Calculated properties

rhombohedral Al4C3 (space group R-3m, No. 166) / revPBE+D3(BJ) (remark: doubtful) / mean electron effective mass 0.35 electron masses
B2 CoFe, uniaxial strain ε = +1.6% along [001] / SevenNet-l3i5 (machine-learned potential) / volume 11.5 Å³ per atom [measured: unstrained CoFe (Pm-3m): volume 11.66 Å³/atom (diffraction)]
VMoN2 (space group P63/mmc, No. 194), biaxial ε∥ = +1.6%, (0001) plane / GGA-PBEsol / density of states within about 0.2 eV of the Fermi level 0.320 states/eV per atom / energy relative to the unstrained cell 10.80 meV/atom / mean in-plane stress, positive in tension 11.32 GPa
Sr4Fe4O11 (space group Cmmm) / rev-vdW-DF2+U / density of states within about 0.4 eV of the Fermi level 0.085 states/eV per atom / spin polarisation near the Fermi level 82.55 % / largest spin moment on one atom 4.144 μB [measured: ordered moment 3.55 μB (for Fe, the largest, as the other Fe site stays paramagnetic)]
Pb2ZrTiO6 (space group Pmm2), -1.5% biaxial strain in the (001) plane / GGA-PBEsol (remark: doubtful) / hole mass (harmonic mean over directions) 0.502 m_e
ordered W0.5Mo0.5S0.25Se1.75 (space group P3m1, No. 156), (0001) in-plane biaxial strain of -1.5%, no out-of-plane cell relaxation / PBE+D3(BJ) / mean distance to the nearest neighbour 2.501 Å / shortest distance from W to its first shell of neighbours 2.412 Å / longest distance from W to its first shell of neighbours 2.531 Å
ordered Ge0.75Si0.25O2 (space group C2/m, No. 12) / GGA-PBEsol / lattice constant a 8.719 Å / lattice constant b 5.669 Å / lattice constant c 4.375 Å / density 5.743 g/cm³ / mean distance to the nearest neighbour 1.826 Å / β of the conventional cell 90.19 °
GaAl2 (space group I4/mmm, No. 139), at p = 7.5 GPa / GGA-PBEsol / density of states within about 0.2 eV of the Fermi level 0.363 states/eV per atom
Ba2CuTe3 (space group P-6), at 4 GPa / GGA-PBEsol / calculated band gap 0.00 eV
cubic perovskite YAlO3 / DFT-LDA / elastic constant C44 170.3 GPa / Poisson's ratio (Hill average) 0.213 / longitudinal speed of sound in a polycrystal 8.843 km/s / transverse speed of sound in a polycrystal 5.342 km/s / elastic Debye temperature 827.6 K [measured: YAlO3 (Pnma): longitudinal speed of sound 8.127 km/s (isotropic value from measured K); YAlO3 (perovskite structure, Pnma): transverse speed of sound 4.57 km/s (polycrystal)]
BiRuO3 (space group R3c, No. 161), biaxial ε∥ = -1.2%, (0001) plane / vdW-DF-cx / density of states within about 0.2 eV of the Fermi level 0.700 states/eV per atom
PtPdNi2Ge4 (space group Pm) / GGA-PBEsol / shortest distance from Ge to its first shell of neighbours 2.369 Å / longest distance from Ge to its first shell of neighbours 2.906 Å
ordered In0.2Al0.8N (space group R-3m, No. 166), biaxial ε∥ = -1.5%, (0001) plane / AM05 / volume 9.0 Å³ per atom
Ru3Ni (space group Immm, No. 71), at p = 4.5 GPa / TPSS / density of states within about 0.2 eV of the Fermi level 1.070 states/eV per atom / mean Fermi velocity 3.572 10⁵ m/s
Sr2RuGeO6 (space group I4/m, No. 87) / GGA-PBE / volume 12.0 Å³ per atom
Ag2CoSn (space group P4/nmm, No. 129) / GGA-PBEsol / density of states within about 0.2 eV of the Fermi level 0.471 states/eV per atom
Cu3Au-type TiPt3, biaxial ε∥ = +2.4%, (001) plane / DFT-LDA / density of states within about 0.2 eV of the Fermi level 0.450 states/eV per atom / mean Fermi velocity 2.533 10⁵ m/s
InGaN2 (space group P3m1), -1.5% uniaxial strain along [11-20], other dimensions held / GGA-PBEsol / mean distance to the nearest neighbour 1.983 Å / shortest distance from In to its first shell of neighbours 2.094 Å / longest distance from In to its first shell of neighbours 2.162 Å
BiSbSe2Te, isolated sheet, uniaxial strain of +4% parallel to the shortest primitive vector, no Poisson relaxation / RPBE / electron affinity 4.61 eV
ordered Cd0.5Mg0.5Ga2O4 (space group F-43m, No. 216), biaxial ε∥ = -1%, (001) plane / GFN1-xTB (tight binding) / volume 11.5 Å³ per atom
KYS2 (space group R-3m), +3% uniaxial strain along [1-100] / GGA-PBEsol / calculated band gap 2.25 eV [measured: KYS2 (R-3m): band gap 4.01 eV (doped, band edge in photoluminescence excitation)]
YSc6InN8 (space group C2/m, No. 12) / r²SCAN / hole mass (harmonic mean over directions) 0.399 m_e
CaCuZrO4 (space group I4mm, No. 107) / GGA-PBE (remark: doubtful: it includes the strain energy of another functional's geometry) / formation energy -2.38 eV per atom
CoAu3AgCd3 (space group P4mm), -2.4% uniaxial strain along [001], other dimensions held / GGA-PBE / net magnetic moment 0.17 μB per atom